Calculated properties

[PET-OMat-S (machine-learned potential)] TiWPtSi3 (titanium tungsten platinum silicide) (Amm2): lowest q = 0 optical phonon frequency ν_opt (minus sign if imaginary) = 89.21 cm-1
[r2SCAN+D3(BJ)] C7H5NO5 (P-1), -1.6% biaxial strain in the (100) plane: V/N = 9.5 A^3/atom [experiment: unstrained C7H5NO5 (P-1): volume = 9.91 Å³/atom (120 K, diffraction)]
[r²SCAN] HfZr3CN2 (Imm2): near-Fermi-level density of states (DOS, window half-width ≈ 0.2 eV) = 0.583 states/eV per atom
[PET-OMAD-S (machine-learned potential)] ordered Mg0.4Cd0.6S0.6Te0.4 (R3m): elastic stiffness coefficient c44 = 12.46 GPa, ν_VRH = 0.357, longitudinal wave speed cL in a polycrystal = 3.912 km/s, aggregate shear-wave velocity VS = 1.843 km/s, θD from elastic constants = 204.4 K